Computed values

When monoclinic Y2Cs3I9 [C2/c] is calculated with an estimate of Ce³⁺'s light (PBEsol ΔSCF and a learned potential's force constants), the estimated Ce³⁺ Stokes shift is 0.31 eV and the estimated FWHM of each of the two Ce³⁺ emission bands at 300 K is 214 meV.
We ran r2SCAN+U on tetragonal Ni4O5H4F2 [P4/mbm] and found that its magnetic moment is 0.00 μB per atom.
When Ge5O8 [P21/c] is calculated with r²SCAN, the mean atomic volume is 11.4 Å^3/atom.
When CdTi4(AsO4)6 [R-3] is calculated with an optimally tuned hybrid (PBE-based), the tuned short-range Fock exchange fraction α is 26.7 % and the spread of the Wannier function used for tuning is 2.01 Å².
We ran HSE06 on trigonal La3TlLi6Te8 [P-3m1] and found that its calculated band gap Eg is 1.23 eV.
When GdSb17As6S36 [Pm] is calculated with r2SCAN+rVV10 (remark: the magnetic order is undecided), the magnetic moment is 0.12 μB per atom.
When monoclinic RhLiSi2O6 (11-1) [C2/c] is calculated with r²SCAN, the E_surf is 1.57 J/m^2.
When MnIr3 [P63/mmc] is calculated with r²SCAN, the mean atomic volume is 13.9 Å^3/atom.
We ran r²SCAN on cubic Mn2Y2O7 [Fd-3m] and found that its formation enthalpy is -2.95 eV atom⁻¹.
We ran r²SCAN on omega-phase Zr and found that its electronic density of states at the Fermi level N(EF) is 0.855 per eV per atom.
We ran r2SCANh on monoclinic TiZn6Cu12Si5Te12S12 [C2] and found that its bandgap calculated with spin–orbit coupling (SOC) is 1.41 eV, its calculated density is 5.11 g/cc and its energy relative to the most stable decomposition products is 62 meV/atom.
When antiperovskite Sr3GeO [Pnma] is calculated with r²SCAN, the calculated density is 4.53 g/cc, the energy relative to the most stable decomposition products is -17 meV/atom and the cohesive energy is 4.02 eV atom⁻¹.
When a (100) slab of iridarsenite (IrAs2) [P2_1/c] is calculated with r2SCAN+rVV10, the valence band maximum below the vacuum level is 5.34 eV.
When orthorhombic FeLa2B10 [Pbam] is calculated with r²SCAN, the maximum local moment m_max is 1.20 μ_B, the μ_0M_s is 0.00 T, the abs((N_↑ − N_↓)/(N_↑ + N_↓)) at EF is 0.00 % and the magnetic energy difference ΔE = E_other − EFM (lowest-energy other order) is -28 meV per magnetic atom.
When hexagonal Na3CsC24 [P-6m2] is calculated with r²SCAN, the calculated density is 2.08 g/cc, the energy relative to the most stable decomposition products is 43 meV/atom, the cohesive energy is 6.65 eV atom⁻¹ and the electronic density of states at the Fermi level N(EF) is 0.18 per eV per atom.
We ran r²SCAN on cubic CoAs2 [Fm-3m] and found that its magnetic moment is 0.11 μB per atom.
We ran GGA-PBEsol on tetragonal Au4Mg2Cs [P4/mmm] and found that its elastic shear modulus is 11 GPa and its Young's modulus (Y) is 30 GPa.
We ran r2SCAN+U on monoclinic FeMn2LiO6 (001) [C2/m] and found that its valence band maximum below the vacuum level is 5.83 eV.
We ran r²SCAN on trigonal Hf3ScN4Te2 [P-3m1] and found that its mean atomic volume is 16.6 Å^3/atom.
When lithium niobite (NbLiO2) is calculated with r²SCAN, the elastic shear modulus is 112 GPa and the Young's modulus (Y) is 275 GPa.
We ran r²SCAN on LiCu5Nb2S8 [I-4m2] and found that its formation enthalpy is -0.81 eV atom⁻¹.
When orthorhombic KZnSiO5B [P2_12_12_1] is calculated with r²SCAN, the elastic shear modulus is 19 GPa and the Young's modulus (Y) is 50 GPa.
We ran HSE06 on tetragonal GaZn4SbSe8 [P-4] and found that its calculated band gap Eg is 0.83 eV.
When orthorhombic AlBaLiTe3 [Cmcm] is calculated with r²SCAN, the elastic shear modulus is 13 GPa and the Young's modulus (Y) is 33 GPa.